Benchmark for C10H16N2O8 (P-1)

Volume
- calculated, r2SCAN+rVV10: 8.29 Å³/atom
- experiment: 8.77 Å³/atom (293 K, diffraction)